Computed values

In the lab, WS2 (R3m) shows an ionisation energy of 5.74 eV (film, 1 layer). RPBE gives a sheet of WS2 [P63/mmc] (3 layers) an ionization potential (IP) of 4.9 eV. GGA-PBEsol predicts that a (010)-oriented surface of monoclinic O₅TaV [P2₁/m] (9.3 Å thick film) has an E_surf of 0.7 J/m2. HSE06@PBE gives cubic ordered Na₀.₇₅Li₀.₂₅F [Pm3̄m] a theoretical band-gap energy of 8.9 eV. MACE-MPA-0+D3(BJ) (machine-learned potential) predicts that neutral V_{S} (site 2 of 2) in trigonal Hf₃S₄Se₂ [P3̄m1] (36-atom supercell, referenced to the pure elements) has a formation energy E_f of 3.8 eV. GGA-PBE predicts that Y2ZnSe4 [Fd-3m] has a mean atomic volume of 27 Å^3/atom. GGA-PBE gives Ga substituting for Si in Si2GeO6 [C2] (1 in 8) an a-axis lattice constant of 8.865 Å, a cell length b of 5.051 Å, a cell parameter along the c axis of 5.592 Å, an avg. dopant–NN distance (4 neighbors) of 1.836 Å and a per-atom volume change ΔV/V_0 of 2.060 %. GGA-PBE predicts that a (0001)-oriented surface of trigonal Au₂Cu [P3̄m1] (6.6 Å thick film) has a theoretical band-gap energy of 0.0 eV. PBE+D3(BJ) predicts that a sheet of SnPtS4 [C2/m] (3 layers) has a cleavage energy E_cl of 0.4 J/m2. Experimentally, InSe (layered, R3m) has an electron affinity of 4.45 eV (few layers). r2SCAN+rVV10 gives a two-dimensional crystal of ε-InSe [P6̄m2] (thickness of 3 layers) an electron affinity of 4.6 eV. GGA-PBE gives a (110)-oriented surface of Heusler GeMnNi₂ [Fm3̄m] (8.2 Å thick film) a mean nearest-neighbour distance of 2.471 Å, a distance between the top and bottom atomic planes of the slab of 6.442 Å and a closest atom–atom distance of 2.429 Å. GGA-PBE predicts that rhombohedral GaMgO₄Sc [R3m] has a Voigt–Reuss–Hill shear modulus of 67.35 GPa, a VRH-averaged elastic modulus E of 176.6 GPa, a C11 of 250.3 GPa, a C12 of 124.5 GPa and a C13 of 107.7 GPa. GGA-PBEsol gives TaNbN2 [Imm2] a compression modulus of 352 GPa. HSE06@PBE predicts that a (110)-oriented film of O₄SiZr (ca. 9 Å thick, outermost oxygen exchanged for selenium) has an ionization potential (IP) of 5.8 eV. DFT-LDA gives a (110)-oriented surface of diamond cubic Si [Fd3̄m] (5.8 Å layer with hydrogen surface passivation) an ionization potential (IP) of 5.0 eV. r2SCAN meta-GGA gives Ti_{Lu} (site 1 of 2) in hexagonal GaLuO₃ [P6₃cm] (1 in every 6 substituted) an a-axis lattice constant of 5.874 Å, a cell parameter along the c axis of 11.61 Å, an avg. dopant–NN distance (7 neighbors) of 2.169 Å and a per-atom volume change ΔV/V_0 of -2.069 %. rev-vdW-DF2 gives neutral V_{Mn} in rhombohedral Bi₂MnTe₄ [R3̄m] (biaxially strained by +3% in the (0001) plane, cell of 28 atoms) an avg. 1NN radial relaxation around the defect (+ outward, − inward) of 0.081 Å and a largest atomic shift in the host crystal of 0.220 Å. PET-OMat-S (machine-learned potential) gives monoclinic ordered Hg₀.₄Zn₀.₆Te₀.₅S₀.₁Se₀.₄ [Pm] a mean atomic volume of 29 Å^3/atom. PBE+rVV10L predicts that the (11-20) surface of delta-WN [P-6m2] (14.3 Å film) (remark: doubtful: it includes the strain energy of another functional's geometry) has an E_surf of 2.1 J/m2. HSE06 hybrid DFT predicts that a sheet of Sb2STe2 (remark: doubtful) has an ionization potential (IP) of 5.9 eV. DFT-LDA predicts that tetragonal Al₂CaPb₂Zr [I4mm] has a theoretical band-gap energy of 0.0 eV. GGA-PBEsol predicts that the (101) surface of L10 NiFe [P4/mmm] (10.1 Å film) has a mean nearest-neighbour distance of 2.446 Å, a distance between the top and bottom atomic planes of the slab of 8.059 Å and a closest atom–atom distance of 2.434 Å. PBE+D3(BJ) gives Cl_{S} (site 4 of 4) in orthorhombic Mo₃ReS₈ [Pmm2] (x_Cl = 6.25%) (remark: doubtful: the average over energy may be far from the value at the Fermi level itself, and can even change the other way) an electronic density of states near the Fermi level (within about 0.4 eV) of 0.355 states/eV per atom. GGA-PBEsol gives neutral V_{C} (site 3 of 3) in rhombohedral C₃Hf₂NTi₂ [R3m] (32-atom supercell, referenced to the pure elements) a formation energy E_f of 1.5 eV. revTPSS predicts that neutral V_{Zr} in a sheet of ClNZr (24-atom supercell, referenced to the pure elements) (remark: doubtful: it includes the strain energy of another functional's geometry) has a formation energy E_f of 12.2 eV.